Simulation summary

formula & symmetry & system & theory & remark & result & experiment \\
\hline
CB$_{4}$Cl$_{6}$O & #160 & - & rev-vdW-DF2 & - & electron effective mass 3.28 m_0 & - \\
MgLa$_{2}$Co$_{2}$ & #65 & +1.2% [001] uniaxial strain & PBEsol & - & magnetization M 0.29 Bohr magnetons per atom & - \\
W2RuPd2Si4 & P3m1 & on the lattice of W2RuNi2Si4 & r²SCAN+rVV10 & - & theoretical bandgap 0.00 eV & - \\
Hf$_{5}$CrN$_{6}$ & #12 & - & r²SCAN & not the ground state; doubtful: the run may have ended in a false, metastable or unconverged electronic or spin state & magnetization M 0.00 Bohr magnetons per atom & - \\
Zr$_{3}$Pt$_{2}$Si$_{4}$ & #12 & - & r²SCAN & - & atomic volume 16.7 A^3/atom & - \\
natrochalcite-type RbH$_{3}$Cu$_{2}$S$_{2}$O$_{10}$ & - & - & B3PW91 & not the ground state & magnetization M 0.11 Bohr magnetons per atom & - \\
CrRh2Te4 & C2/m & - & r²SCAN & - & magnetization M 0.57 Bohr magnetons per atom & - \\
Ba$_{2}$Sr$_{2}$LiZn & #38 & - & r²SCAN & - & theoretical bandgap 0.00 eV & - \\
layered hexagonal MgMoN$_{2}$ & - & [11-20], [0001] shear strain component = +3% & r²SCAN & - & photon energy at which the absorption coefficient reaches 10 μm⁻¹ 2.234 eV; R(589 nm) 37.45 %; refractive index n (λ = 589 nm) 4.134; imaginary refractive index (589 nm) 0.275; refractive index n (λ = 193 nm) 2.427; imaginary refractive index (193 nm) 2.073 & - \\
B8 MgTe & - & (0001) plane strained biaxially by +3% & r²SCAN & - & atomic volume 27.4 A^3/atom & unstrained MgTe (P63mc): volume 33.00 Å³/atom (diffraction) \\
ordered Hf$_{0.5}$Zr$_{0.5}$O$_{2}$ & #129 & - & TPSSh & - & theoretical direct band gap 4.525 eV & - \\
Lu$_{2}$OS$_{2}$ & #14 & - & HSE06 & - & mass per unit volume 7.779 g/cc; nearest-neighbor distance averaged over all atoms 2.406 Å; unit-cell parameter a 8.148 Å; b 6.756 Å; unit cell dimension c 6.763 Å; lattice angle β of the conventional cell 99.47 deg & - \\
NiAl2 & Fm-3m & - & r²SCAN & - & formation energy -0.46 eV/atom & - \\
Fe5PtPd4 & Cmmm & - & EAM (force field) & - & minimum optical phonon frequency ω$_{min}$ at the Γ point (imaginary modes negative) 82.12 1/cm & - \\
PbSbF$_{5}$ & #9 & - & rev-vdW-DF2 & - & mean Pb-site bond distance (CN = 3) 2.516 Å & - \\
Zn3CdHgSeTe4 & Pm & -3% uniaxial strain along [010] & r²SCAN & - & strain-induced change in total energy 4.515 meV atom⁻¹; uniaxial stress (tension positive) -1.590 GPa & - \\
BiAlPAs & #8 & - & evGW0@r²SCAN & - & theoretical bandgap 0.46 eV & - \\
ScIn$_{2}$Al$_{2}$N$_{5}$ & #160 & - & vdW-DF3-opt1 & - & theoretical bandgap 0.81 eV & - \\
Co$_{2}$Rh$_{4}$Ni$_{5}$ & #2 & - & HSE06 & - & DOS within ~0.4 eV of E$_{F}$ 0.319 states/eV per atom; spin polarization ratio near the Fermi energy -21.31 %; maximum spin magnetic moment on a single atom 2.372 μ_B & - \\
VCoGe2 & P4/nmm & +1% biaxial strain in the (001) plane, other dimensions held & r²SCAN+SOC & - & DOS within ~0.2 eV of E$_{F}$ 0.720 states/eV per atom & - \\
CdSnSSe & #25 & 8 GPa & OFR2 & - & DOS within ~0.2 eV of E$_{F}$ 0.218 states/eV per atom & - \\
BaLaNiSbO$_{6}$ & #8 & 8 GPa & PET-OMat-S (machine-learned potential) & - & atomic volume 12.8 A^3/atom & - \\
MgSc$_{2}$O & #166 & - & BLYP & - & atomic volume 17.8 A^3/atom & - \\
Nb$_{2}$Ni$_{2}$Zn$_{3}$ & #12 & - & r²SCAN & - & atomic volume 14.0 A^3/atom & - \\
Ti2MnPt2CuGa2 & P-4m2 & - & PBEsol & without LO-TO splitting & highest Γ-point phonon frequency 291 1/cm & - \\
FeBi$_{2}$F$_{8}$ & #12 & - & r²SCAN & doubtful & directional harmonic mean hole mass ⟨1/m$_{h}$*⟩⁻¹ 6.873 m_0 & - \\
C$_{7}$H$_{7}$ClO$_{4}$ & #2 & (010) plane strained biaxially by +1.5% & rVV10 & - & atomic volume 10.2 A^3/atom & unstrained C7H7ClO4 (P-1): volume 10.36 Å³/atom (120 K, diffraction) \\
Fe2Mn & Immm & - & v2-sregTM & not the ground state; doubtful & magnetization M 0.68 Bohr magnetons per atom & - \\
Sc$_{3}$NbCo$_{4}$ & #123 & - & BEEF-vdW & - & magnetization M 0.29 Bohr magnetons per atom & - \\
C18H4Cl4As4S4 & P-1 & - & HSE06+D3 & doubtful: the cells may differ in a second way, such as a distortion that only some of them made, so their differences needn't come from the stated change & theoretical bandgap 1.56 eV & - \\
CrAlF$_{6}$ & #225 & - & LDA & - & maximum spin magnetic moment on a single atom 2.668 μ_B & - \\
MgO$_{4}$ & #10 & - & PBEsol & doubtful: a missing or small moment may come from starting with too little spin, or none & DOS within ~0.2 eV of E$_{F}$ 0.451 states/eV per atom & - \\